Simulation summary

Q: What does PBEsol give for Sc2NAs (P3m1)?
A: The volume is 19.7 Å³/atom.

Task: estimate the r²SCAN result for ceric oxide (CeO2) (I41/amd).
Answer: volume 18.0 Å³/atom
Measurements on CeO2 (Fm-3m) find a volume of 13.20 Å³/atom (diffraction).

Task: estimate the PBE result for YGa5N6 (C2/m).
Answer: density 6.711 g/cm³, mean distance to the nearest neighbour 2.077 Å, lattice constant a 13.44 Å, lattice constant b 3.150 Å, lattice constant c 6.276 Å and β of the conventional cell 103.7 °

Task: estimate the SevenNet-l3i5 (machine-learned potential) result for HfZr2CN2 (P3m1).
Answer: elastic constant C44 139.6 GPa

Q: What does PBE give for NbTaZrN3 (C2/m)?
A: The density is 10.04 g/cm³, the lattice constant a is 5.515 Å, the lattice constant b is 9.470 Å, the lattice constant c is 5.453 Å and the β of the conventional cell is 109.0 °.

Q: What does MACE-MPA-0 (machine-learned potential) give for AgInAsCl (R3m)?
A: The volume is 28.9 Å³/atom.

Q: What does HSE06@PBE give for AlGa3O6 (Cm) (uniaxial strain ∥ [100]: +3.6%, transverse dimensions constant)?
A: The calculated band gap is 4.19 eV.
In the lab, Al0.5Ga1.5O3 (alloy, monoclinic beta, C2/m) shows a band gap of 5.15 eV (film, XPS energy loss onset).

Q: What does HSE03 give for rocksalt strontium monosulfide (Fm-3m)?
A: The calculated band gap is 3.18 eV.
In experiments on it, the band gap is 4.1 eV.